Computed values

NbSiC<sub>2</sub> (P3m1) by PET-OMat-S (machine-learned potential) => lowest optical phonon frequency at Γ (imaginary shown as negative) 65.34 cm^-1
SrLa<sub>2</sub>SnO<sub>6</sub> (P2<sub>1</sub>/c) by SevenNet-0 (machine-learned potential) => lowest optical phonon frequency at Γ (imaginary shown as negative) 57.41 cm^-1
Ga<sub>3</sub>Al<sub>3</sub>AsP<sub>5</sub> (P1) by PET-OMat-S (machine-learned potential) => lowest optical phonon frequency at Γ (imaginary shown as negative) 96.43 cm^-1
TiW (Cmmm), -3% uniaxial strain along [010] by GGA-PBEsol => lowest optical phonon frequency at Γ (imaginary shown as negative) 152.9 cm^-1
Sr<sub>2</sub>TiSnO<sub>6</sub> (P4/mmm), at 9 GPa by rigid-ion Morse (force field) => lowest optical phonon frequency at Γ (imaginary shown as negative) -57.89 cm^-1
Li2TaNbO6 (P4/m) by MACE-MPA-0 (machine-learned potential) => lowest optical phonon frequency at Γ (imaginary shown as negative) -229.2 cm^-1
SiSSe (P3m1) by PET-OMat-S+D3(BJ) (machine-learned potential) => lowest optical phonon frequency at Γ (imaginary shown as negative) 175.8 cm^-1
CoCu<sub>3</sub> (Pmm2) by PET-OMat-S (machine-learned potential) => lowest optical phonon frequency at Γ (imaginary shown as negative) 107.3 cm^-1
tin disulfide (SnS<sub>2</sub>) (I-42d) by GGA-PBE => lowest optical phonon frequency at Γ (imaginary shown as negative) 64.88 cm^-1, average high-frequency dielectric constant 5.215; vs measured: SnS2 (P-3m1): electronic permittivity 7.6 (in the basal plane)
ordered Mg<sub>0.5</sub>Cd<sub>0.5</sub>F<sub>2</sub> (Cmmm), -1.5% biaxial strain in the (010) plane by GGA-PBEsol => lowest optical phonon frequency at Γ (imaginary shown as negative) -51.53 cm^-1
WS2 (P63/mmc), -1% uniaxial strain along [11-20] by PET-OMAD-S+D3(BJ) (machine-learned potential) => lowest optical phonon frequency at Γ (imaginary shown as negative) 33.63 cm^-1
ordered In<sub>0.5</sub>Ga<sub>0.5</sub>S, two-dimensional crystal, +0.5% biaxial strain in its plane by r2SCAN meta-GGA => lowest optical phonon frequency at Γ (imaginary shown as negative) 56.48 cm^-1
lead selenide (PbSe), two-dimensional crystal, on the lattice of SnSe by GGA-PBE (remark: doubtful: a control may not isolate what it is meant to, or may not be quite as described) => lowest optical phonon frequency at Γ (imaginary shown as negative) 37.76 cm^-1
LiTaO3 (Cmcm) by GGA-PBE => lowest optical phonon frequency at Γ (imaginary shown as negative) 78.95 cm^-1, average high-frequency dielectric constant 3.201, static refractive index n(0) averaged over directions 1.789; vs measured: LiTaO3 (R3c): electronic permittivity 4.497 (single crystal, in the basal plane, 300 K, polarized infrared reflectivity), refractive index 2.18 (at 633 nm, zero field)
SiP2O7 (P63/m), +3% biaxial strain in the (0001) plane, other dimensions held by GGA-PBEsol => lowest optical phonon frequency at Γ (imaginary shown as negative) 79.32 cm^-1
half-Heusler lithium zinc arsenide by vdW-DF-C09 => lowest optical phonon frequency at Γ (imaginary shown as negative) 208.1 cm^-1
B3Sb2As (Imm2) by GGA-PBEsol => lowest optical phonon frequency at Γ (imaginary shown as negative) 121.9 cm^-1
SiC (R-3m), +1.6% uniaxial strain along [11-20], other dimensions held by GGA-PBE => lowest optical phonon frequency at Γ (imaginary shown as negative) 198.2 cm^-1
SnSiO4 (Cmmm), +0.8% biaxial strain in the (100) plane by DFT-LDA => lowest optical phonon frequency at Γ (imaginary shown as negative) 140.0 cm^-1, average high-frequency dielectric constant 4.080
Pb3ZrTi2O9 (Pm) by MACE-MPA-0+D3(BJ) (machine-learned potential) => lowest optical phonon frequency at Γ (imaginary shown as negative) 29.34 cm^-1
Au<sub>4</sub>InBi (R3) by DFT-LDA => lowest optical phonon frequency at Γ (imaginary shown as negative) -27.31 cm^-1
Sc<sub>2</sub>InAl<sub>2</sub>N<sub>5</sub> (Immm) by GGA-PBEsol => lowest optical phonon frequency at Γ (imaginary shown as negative) -120.2 cm^-1
Cu<sub>2</sub>H<sub>2</sub>OS (Pm), +1.6% biaxial strain in the (001) plane, other dimensions held by GGA-PBE => lowest optical phonon frequency at Γ (imaginary shown as negative) -68.05 cm^-1
Sc<sub>2</sub>AlGa<sub>3</sub>N<sub>6</sub> (Pm) by MACE-MPA-0 (machine-learned potential) => lowest optical phonon frequency at Γ (imaginary shown as negative) 63.76 cm^-1
Cu6PbGa (Pmm2) by SevenNet-l3i5 (machine-learned potential) => lowest optical phonon frequency at Γ (imaginary shown as negative) 52.52 cm^-1
AuCu3-type ScIn<sub>3</sub>, -3.6% uniaxial strain along [111], other dimensions held by GGA-PBEsol => lowest optical phonon frequency at Γ (imaginary shown as negative) 93.89 cm^-1
Fe<sub>3</sub>Co<sub>2</sub>Pt (P4/mmm) by MACE-MPA-0 (machine-learned potential) => lowest optical phonon frequency at Γ (imaginary shown as negative) 85.47 cm^-1
PbFBr (P4/nmm) by GGA-PBEsol => lowest optical phonon frequency at Γ (imaginary shown as negative) 42.82 cm^-1, average high-frequency dielectric constant 5.551, static refractive index n(0) averaged over directions 2.356
HfMoN<sub>2</sub> (P-6m2) by PET-OMat-S (machine-learned potential) => lowest optical phonon frequency at Γ (imaginary shown as negative) 125.0 cm^-1
La<sub>3</sub>YN (Pm-3m), on the lattice of La3InN by GGA-PBEsol => lowest optical phonon frequency at Γ (imaginary shown as negative) 72.05 cm^-1
Zr4CAs4 (I4/mmm) by GGA-PBE => lowest optical phonon frequency at Γ (imaginary shown as negative) -45.63 cm^-1
ordered Cd<sub>0.5</sub>Zn<sub>0.5</sub>S (R3m), -1.5% biaxial strain in the (10-10) plane by Stillinger-Weber (force field) => lowest optical phonon frequency at Γ (imaginary shown as negative) 106.7 cm^-1